Calculated properties

Task: estimate the HSE06 hybrid DFT result for indium substituting for gallium (site 2 of 2) in tetragonal Ga$_5$Al$_3$As$_8$ (space group P$\bar{4}$m2, no. 115) (1 in every 20 substituted).
Answer: calculated largest energy gap near the Fermi level 1.763 eV and calculated occupied-unoccupied gap 1.763 eV

Q: What does B3PW91 give for Ir substituting for Si in alpha-quartz SiO2 (space group P3221) (1 in 9)?
A: The calculated largest energy gap near the Fermi level is 2.615 eV, the calculated occupied-unoccupied gap is 2.615 eV, the total spin moment per cell is 1 μ_B and the largest single-site spin moment (m$_{max}$) is 0.633 μ_B.
Measurements on undoped SiO2 (hexagonal, P3121) find a band gap of 8.9 eV (direct).

Q: What does HSE06 hybrid DFT give for cobalt substituting for magnesium in trirutile MgBi$_2$O$_6$ (1 in every 4 substituted) (remark: doubtful: the moment doesn't fit the electron count, so bands are partly filled on this k-mesh)?
A: The calculated largest energy gap near the Fermi level is 0.617 eV, the calculated occupied-unoccupied gap is 0.000 eV, the total spin moment per cell is 3.25 μ_B and the largest single-site spin moment (m$_{max}$) is 2.868 μ_B.
When undoped MgBi2O6 (P42/mnm) is measured, the optical gap is 1.8 eV (diffuse reflectance).

Task: estimate the HSE06 hybrid DFT result for Cd substituting for Cu in chalcopyrite CuBSe2 (space group I-42d) (1 in 10).
Answer: calculated largest energy gap near the Fermi level 2.333 eV and calculated occupied-unoccupied gap 0.000 eV

Q: What does HSE06@PBE give for monoclinic MgZn$_7$O$_8$ (space group Cm, no. 8)?
A: The calculated largest energy gap near the Fermi level is 2.870 eV and the calculated occupied-unoccupied gap is 2.870 eV.

Q: What does DD-r2SCANH give for a neutral boron monovacancy in orthorhombic BaGa$_2$B$_2$O$_7$ (space group Cmcm, no. 63) (24-atom supercell)?
A: The calculated largest energy gap near the Fermi level is 2.233 eV, the calculated occupied-unoccupied gap is 0.000 eV, the total spin moment per cell is 3 μ_B and the largest single-site spin moment (m$_{max}$) is 1.028 μ_B.

Q: What does HSE06 hybrid DFT give for tetragonal ZnAg$_{11}$Nb$_4$S$_{16}$ (space group I$\bar{4}$2m, no. 121)?
A: The calculated largest energy gap near the Fermi level is 1.335 eV, the calculated occupied-unoccupied gap is 0.842 eV and the largest single-site spin moment (m$_{max}$) is 0.291 μ_B.

Q: What does HSE06 hybrid DFT give for neutral oxygen in an interstitial position in monoclinic InGa$_2$P$_3$ (space group P2, no. 3) (24-atom supercell)?
A: The calculated largest energy gap near the Fermi level is 2.028 eV and the calculated occupied-unoccupied gap is 2.028 eV.

Task: estimate the HSE06 hybrid DFT result for Ge substituting for O (site 1 of 2) in orthorhombic LaGaO3 (space group Pnma) (1 in 24).
Answer: calculated largest energy gap near the Fermi level 2.834 eV and calculated occupied-unoccupied gap 2.834 eV
Experiment gives undoped LaGaO3 (Pnma) a band gap of 4.4 eV.

Task: estimate the HISS result for a neutral fluorine monovacancy (site 2 of 3) in monoclinic KFeAgF$_6$ (space group C2, no. 5) (27-atom supercell).
Answer: calculated largest energy gap near the Fermi level 2.984 eV, calculated occupied-unoccupied gap 2.984 eV, total spin moment per cell 13 μ_B and largest single-site spin moment (m$_{max}$) 4.261 μ_B

Q: What does HSE06 hybrid DFT give for tin substituting for arsenic in rhombohedral Rb$_5$AgAs$_2$ (space group R$\bar{3}$m, no. 166) (1 in every 8 substituted) (remark: doubtful)?
A: The calculated largest energy gap near the Fermi level is 0.508 eV and the calculated occupied-unoccupied gap is 0.508 eV.

Task: estimate the HSE06 hybrid DFT result for monoclinic ScCu$_4$In$_3$O$_8$ (space group P2/m, no. 10).
Answer: calculated largest energy gap near the Fermi level 1.996 eV and calculated occupied-unoccupied gap 1.996 eV

Task: estimate the DFT (PBEsol) result for tetragonal Cs$_2$SnCl$_4$Br$_2$ (space group I4/mmm, no. 139).
Answer: calculated largest energy gap near the Fermi level 2.334 eV and calculated occupied-unoccupied gap 1.959 eV

Task: estimate the r2SCAN+rVV10 result for neutral tellurium on the lead site (site 3 of 4) in rhombohedral Pb$_8$Se$_5$Te$_3$ (space group R$\bar{3}$m, no. 166) (48-atom supercell).
Answer: calculated largest energy gap near the Fermi level 0.263 eV and calculated occupied-unoccupied gap 0.263 eV

Q: What does HSE06 hybrid DFT give for sulfur substituting for oxygen in cubic double perovskite Sr$_2$AlNbO$_6$ (1 in every 24 substituted)?
A: The calculated largest energy gap near the Fermi level is 3.998 eV and the calculated occupied-unoccupied gap is 3.998 eV.

Q: What does HISS give for Ge-III?
A: The calculated largest energy gap near the Fermi level is 1.309 eV and the calculated occupied-unoccupied gap is 1.309 eV.